Simulation summary

Calculations on CsNC [Amm2] (on the lattice of CsNO) with DFT-LDA (remark: without LO-TO splitting) yield a maximum zone-center phonon frequency (no LO-TO splitting) of 2129 cm⁻¹. With DFT (PBEsol), we obtain for a sheet of MgFeClBr3 (+2% uniaxial strain in its plane, at right angles to a shortest lattice vector) a unit-cell edge length a of 3.655 Å, a lattice constant b of 6.560 Å, a mean distance to the closest neighbouring atom of 2.544 Å, a geometric thickness (center to center of the outermost atoms) of 2.991 Å, a minimum distance from Fe to its nearest neighbors of 2.507 Å and a longest Fe–X distance (X = first-shell neighbor) of 2.600 Å. With DFT (PBEsol), we obtain for orthorhombic KCu2VSe4 [Ama2, #40] (biaxially strained by -1% in the (100) plane) (remark: doubtful) a m_h* (harmonic average over directions) of 0.905 m_e. Calculations on monoclinic Cd3SeTe2 [Cm, #8] (uniaxial [001] strain of +1%) with DFT (PBEsol) (remark: doubtful: the differences between the cells may be largely numerical noise or rounding) yield an electron effective mass m* of 0.05 m_e. With DFT (PBEsol), we obtain for orthorhombic CsRbSnClI5 [Imm2, #44] a cell volume per atom of 41.1 Å³ per atom. With PET-OMat-S (machine-learned potential), we obtain for GaAlPSb [R3m] a ΔE_f of -0.25 eV atom⁻¹. With PBE+D3(BJ), we obtain for CsCl-type LiHg a cell volume per atom of 17.1 Å³ per atom. In the lab, it shows a volume of 17.76 Å³/atom (diffraction). Calculations on tetragonal ZrSi5N8 [I-4, #82] with DFT (PBEsol) yield an electron effective mass m* of 1.00 m_e. With DFT (PBE), we obtain for a two-dimensional structure of GeF4 an electron effective mass m* of 0.75 m_e. Calculations on cubic ordered GaAs0.25P0.75 [P-43m, #215] with DFT-LDA yield a calculated electronic band gap of 1.02 eV. As measured, GaAs0.25P0.75 (alloy, F-43m) has a band gap of 2.12 eV (300 K, indirect, single-crystal epitaxial film, optical measurement). Calculations on rhombohedral GeSb2Se2Te2 [R-3m, #166] with DFT (PBEsol) yield a cell volume per atom of 26.0 Å³ per atom. With r²SCAN+rVV10, we obtain for cubic NdGa3 [Pm-3m, #221] (biaxially strained by -1.6% in the (001) plane) a net magnetization of 0.00 μB/atom. With rev-vdW-DF2, we obtain for Ge2NF [Aem2] (remark: doubtful) a m_h* (harmonic average over directions) of 0.651 m_e. With PET-OMAD-S (machine-learned potential), we obtain for InGaSe2 [I222] (remark: without LO-TO splitting) a maximum zone-center phonon frequency (no LO-TO splitting) of 249 cm⁻¹. With DFT (PBEsol), we obtain for hübnerite (MnWO4) (spins antiparallel between neighbouring (001) planes) a unit-cell edge length a of 4.715 Å, a lattice constant b of 5.694 Å, a c-axis lattice parameter of 4.978 Å, a density of 7.524 g/cc and a mean distance to the closest neighbouring atom of 1.899 Å. As measured, MnWO4 (huebnerite, P2/c) has a density of 7.23 g/cm³ (298 K). As measured, MnWO4 (monoclinic wolframite, P2/c) has a = 4.823, b = 5.753, c = 4.992 Å (1.5 K, diffraction, on the paper's own axes). Calculations on Ni15Al4Sn [P4/mmm] with DFT (PBE) yield a cell volume per atom of 11.6 Å³ per atom. With DFT (PBEsol), we obtain for orthorhombic Ge3Si2C [Imm2, #44] a N(E) within ~0.2 eV of E_F of 0.092 states/eV per atom. With HSE06@PBE, we obtain for orthorhombic SiO2 [Pna2_1, #33] a calculated lowest direct bandgap of 7.566 eV. In experiments on SiO2 (P42/mnm), the optical gap is 8.75 eV (single crystal, 290 K, optical absorption threshold). Calculations on trigonal B2CO [P3m1, #156] with DFT (PBE) yield a calculated electronic band gap of 1.39 eV. Calculations on rutile WO2 [P42/mnm] (+0.8% biaxial strain in the (001) plane) with DFT (PBEsol) yield a (001) out-of-plane strain of -0.481 %. Calculations on rhombohedral AuAg3In [R3m, #160] (biaxially strained by -1.5% in the (0001) plane) with DFT (PBEsol) yield a N(E) within ~0.2 eV of E_F of 0.272 states/eV per atom and a mean in-plane stress σ_∥ (positive = tensile) of -2.694 GPa. Calculations on monoclinic WVO4 [P2/c, #13] with DFT (PBE) yield a cell volume per atom of 11.0 Å³ per atom. Calculations on monoclinic Cd3STe2 [Cm, #8] (at a pressure of 0.5 GPa) with DFT (r2SCAN) yield a longest S–X distance (X = first-shell neighbor) of 2.622 Å and a volume change of -1.069 %. With DFT (PBE), we obtain for tetragonal Y2CuS4 [I4/mmm, #139] a frequency of the lowest Γ-point optical mode (negative values denote imaginary frequencies) of -96.43 cm⁻¹. With DFT (PBE), we obtain for orthorhombic NbTiSi4 [Amm2, #38] a ΔE_f of -0.49 eV atom⁻¹. Calculations on trigonal HfTa2C2Si [P-3m1, #164] (at a pressure of 2.5 GPa) with vdW-DF-cx yield a cell volume per atom of 13.3 Å³ per atom. With DFT (PBEsol), we obtain for tetragonal Pb2SnTiO6 [P4mm, #99] a cell volume per atom of 13.2 Å³ per atom. With r²SCAN0, we obtain for rhombohedral Mg2TiSiO6 [R3, #146] (at a pressure of 3 GPa) a calculated electronic band gap of 6.21 eV. Calculations on monoclinic ordered In0.5Ga0.5P [Cm, #8] with PET-MAD-S 1.6 (machine-learned potential) yield a ΔE_f of -0.43 eV atom⁻¹. With DFT (PBEsol), we obtain for Ti3C2Si [P63/mmc] (+2.4% biaxial strain in the (0001) plane) a calculated electronic band gap of 0.00 eV. Measurements on unstrained Ti3C2Si (P63/mmc) find a band gap of 0 eV (a metal, no gap). With r²SCAN+D4, we obtain for tetragonal CdI2 [P4_2/nmc, #137] a calculated lowest direct bandgap of 2.618 eV. In experiments on CdI2 (P63mc), the smallest direct gap is 3.8 eV (at an unstated temperature, by optical reflectivity, on a single crystal). With RPBE, we obtain for Fe3Co2Ni [P4/mmm] a N(E) within ~0.2 eV of E_F of 0.852 states/eV per atom, a spin polarization near E_F of -70.29 % and a largest on-site spin moment of 2.813 μB.